| crystal | space group | case | functional | remark | result | experimental value |
|---|---|---|---|---|---|---|
| Cd₄SrBaAs₄ | P-3m1, trigonal | Ba_Cd⁰ defect (site 1 of 2), 30-atom supercell | PBEsol+D3(BJ) | - | calculated widest gap near the Fermi level 0.294 eV; calculated gap between filled and empty levels 0.294 eV | - |
| rock-salt CaSe | Fm-3m, cubic | - | LAK | - | calculated widest gap near the Fermi level 2.722 eV; calculated gap between filled and empty levels 2.722 eV | band gap = 3.85 eV (NaCl structure, 2 K, indirect, X-Gamma) |
| SnSSe | P3m1 | - | PBE+D3(BJ) | - | calculated widest gap near the Fermi level 0.529 eV; calculated gap between filled and empty levels 0.529 eV | SnSSe (alloy, P-3m1): band gap = 1.59 eV (nanostructure, diffuse reflectance) |
| In₃ScO₆ | R3, rhombohedral | - | HSE03 | - | calculated widest gap near the Fermi level 3.418 eV; calculated gap between filled and empty levels 3.418 eV | - |
| WSeTe | - | V_W⁰ defect in a sheet, 36-atom supercell | DFT-PBEsol | - | calculated widest gap near the Fermi level 0.557 eV; calculated gap between filled and empty levels 0.000 eV | - |
| Rb3CuO2 | P21/c | - | DFT-PBE | - | calculated widest gap near the Fermi level 1.733 eV; calculated gap between filled and empty levels 1.733 eV | - |
| HfSnO4 | Cmmm | - | DFT-PBE | - | calculated widest gap near the Fermi level 2.153 eV; calculated gap between filled and empty levels 2.153 eV | - |
| Bi₂Sb₂S₃Te₃ | Cm, monoclinic | V_S⁰ defect (site 3 of 3), 30-atom supercell | HSE06@PBE | - | calculated widest gap near the Fermi level 0.458 eV; calculated gap between filled and empty levels 0.458 eV | - |
| FeLa₂LiO₆ | R-3, rhombohedral | Mn_Fe defect, 1 in every 4 substituted | DFT (r2SCAN) | - | calculated widest gap near the Fermi level 1.074 eV | - |
| GaIn₃O₆ | R3, rhombohedral | Zn_Ga defect, 1 in every 4 substituted | DFT (LDA) | - | calculated widest gap near the Fermi level 0.838 eV; calculated gap between filled and empty levels 0.000 eV | - |
| Zn₄Cd₃MgO₈ | Cm, monoclinic | Cdᵢ⁰ defect, 32-atom supercell | HSE06+D3(BJ)-ATM | - | calculated widest gap near the Fermi level 0.837 eV; calculated gap between filled and empty levels 0.837 eV | - |
| ZrHfSi₂O₈ | I-4m2, tetragonal | Zr_Si⁰ defect (site 2 of 2), 36-atom supercell | HSE06@PBE | - | calculated widest gap near the Fermi level 6.724 eV; calculated gap between filled and empty levels 6.724 eV | - |
| Ni₃TeO₆ | R3, rhombohedral | S_Te defect, 1 in every 4 substituted | DFT (r2SCAN) | not the ground state | calculated widest gap near the Fermi level 1.407 eV; calculated gap between filled and empty levels 1.407 eV | Ni3TeO6 (R3): optical gap = 2.6 eV (roughly, the onset of strong interband transitions, at 4.2 and 300 K, from optical transmittance, on a single crystal) |
| InBiSe₃ | - | In_Bi⁰ defect in a sheet, 35-atom supercell | DFT-PBE | - | calculated widest gap near the Fermi level 1.227 eV; calculated gap between filled and empty levels 1.227 eV | - |
| Al₂HgS₄ | I4₁/amd, tetragonal | - | PBE+D3 | - | calculated widest gap near the Fermi level 1.243 eV; calculated gap between filled and empty levels 1.243 eV | - |
| MgZn3O4 | Amm2 | neutral O vacancy (next to 1 Mg and 3 Zn), 32-atom cell | hybrid DFT (HSE06) | - | calculated widest gap near the Fermi level 2.577 eV; calculated gap between filled and empty levels 2.577 eV | MgZn3O4 (alloy, P63mc): band gap = 3.83 eV (film, optical absorption) |